With PBEsol, we obtain for CaFeSi2O6 [C2/c] (-0.75% uniaxial strain along [001]) a volume per atom of 11.0 Å3/atom. When unstrained CaFeSi2O6 (C2/c) is measured, the volume is 11.27 Å³/atom (298 K, diffraction).

Calculations on Zn2PCl [P3m1] with PBE+D3(BJ) yield a volume per atom of 22.0 Å3/atom.

Calculations on ordered MoSe0.5Te1.5 [P3m1] with rev-vdW-DF2 yield a volume per atom of 24.0 Å3/atom.

Calculations on ilmenite-type MnGeO3 [R-3] with PET-OMat-S (machine-learned potential) yield a volume per atom of 10.9 Å3/atom. In the lab, MnGeO3 (Pbca) shows a volume of 12.07 Å³/atom (diffraction).

Calculations on Ta2O5 [Pmmn] (biaxial ε_∥ = +2.25%, (010) plane) with PBE yield a volume per atom of 14.5 Å3/atom. In experiments on unstrained Ta2O5 (Pmmm), the volume is 12.73 Å³/atom (diffraction).

Calculations on cubic LaTiO3 with MACE-MPA-0 (machine-learned potential) yield a volume per atom of 12.4 Å3/atom. In the lab, it shows a volume of 12.05 Å³/atom (diffraction).

With SevenNet-0+D3(BJ) (machine-learned potential), we obtain for WSSe [P-6m2] a volume per atom of 18.8 Å3/atom.

With MACE-MPA-0 (machine-learned potential), we obtain for Pb2ZrRuO6 [P4/mmm] a volume per atom of 14.0 Å3/atom.